Calculated properties

At the LDA level, the (001) face of baddeleyite (ZrO2) (8.0 Å thick) (remark: doubtful: the cells may differ in a second way, such as a distortion that only some of them made, so their differences needn't come from the stated change) shows an E_vac − E_CBM of 3.77 eV. Experiment gives ZrO2 (phase not stated) an electron affinity of 2.4 eV.
At the LAK level, the (11-20) AlBAs2 surface (R3m, no. 160) (16.4 Å thick) shows an E_vac − E_CBM of 4.29 eV.
According to LDA, the (001) surface of rutile TiO2 (P42/mnm) (4.4 Å film) has an E_vac − E_CBM of 4.44 eV. Measurements on TiO2 (rutile, P42/mnm) find an electron affinity of 4 eV (single crystal, vacuum-reduced n-type, derived using Au work function 4.9 eV, Au Schottky barrier height).
At the HSEsol level, the (100) surface of SiGe (Pmma) (5.9 Å film, hydrogen-capped) shows an E_vac − E_CBM of 2.99 eV.
At the HSE06 level, a neutral Sn-site vacancy (next to 2 S and 4 Se) in a sheet of SnSSe (supercell of 27 atoms) (remark: doubtful) shows an E_vac − E_CBM of 4.85 eV.
According to PBE, the (010) surface of Al3P2As (Imm2) (5.9 Å film) has an E_vac − E_CBM of 5.12 eV.
According to PBEsol, a (001) surface slab of BaCl2 (thickness t ≈ 9 Å) has an E_vac − E_CBM of 1.59 eV.
At the PBEsol level, a 2D sheet of GeAsSe shows an E_vac − E_CBM of 3.80 eV.
According to LDA, a 2D sheet of BN (P-6m2, no. 187) (1 ML) has an E_vac − E_CBM of 1.47 eV. Measurements on BN (cubic, F-43m) find an electron affinity of -0.3 eV.
According to r2SCAN, a 2D sheet of PbO (P4/nmm, no. 129) (layer count 4) has an E_vac − E_CBM of 2.49 eV.
According to PBE, the (11-20) ferroelectric LiTaO3 surface (R3c, no. 161) (5.1 Å thick) has an E_vac − E_CBM of 2.47 eV.
At the WC level, the (11-20) BiSb surface (R3m, no. 160) (8.9 Å thick) shows an E_vac − E_CBM of 4.24 eV.
According to PW91, the (110) CdZnTe2 surface (I-42d, no. 122) (4.5 Å thick) has an E_vac − E_CBM of 3.24 eV.
At the HSE06@PBE level, a sheet of ZrSSe (P3m1) (5 layers) (remark: doubtful) shows an E_vac − E_CBM of 4.73 eV.
According to HSE06@PBE, the (010) surface of CdHgZnTe3 (Imm2) (6.9 Å film) has an E_vac − E_CBM of 3.73 eV.
At the PBEsol level, the (11-20) surface of InGaPSb (P3m1) (4.2 Å film) shows an E_vac − E_CBM of 3.91 eV.
At the r2SCAN+rVV10 level, a (001) surface slab of AlN (thickness t ≈ 10 Å) shows an E_vac − E_CBM of 1.22 eV.
According to PBEsol, the (001) scheelite-type AgReO4 surface (8.7 Å thick) has an E_vac − E_CBM of 5.30 eV.
According to PBE, a sheet of Bi2Sb2SeTe5 has an E_vac − E_CBM of 4.50 eV.
At the HSE03 level, the (100) InBiGaAlSb4 surface (I-4, no. 82) (6.4 Å thick) shows an E_vac − E_CBM of 4.05 eV.
According to PBEsol0, the (11-20) InAlSbAs surface (P3m1, no. 156) (19.7 Å thick) has an E_vac − E_CBM of 4.02 eV.
At the rev-vdW-DF2 level, a 2D sheet of SnBiSbTe4 (R3m, no. 160) (layer count 2) (remark: doubtful) shows an E_vac − E_CBM of 4.53 eV.
At the PBEsol level, a 2D sheet of Al2SeS (remark: doubtful) shows an E_vac − E_CBM of 4.10 eV.
According to PBEsol, the (110) surface of zinc-blende GaP (F-43m) (15.4 Å film) has an E_vac − E_CBM of 4.30 eV. Measurements on the (110) surface of GaP (F-43m) find an electron affinity of 3.74 eV ((110) face, photoemission ionisation energy less the band gap).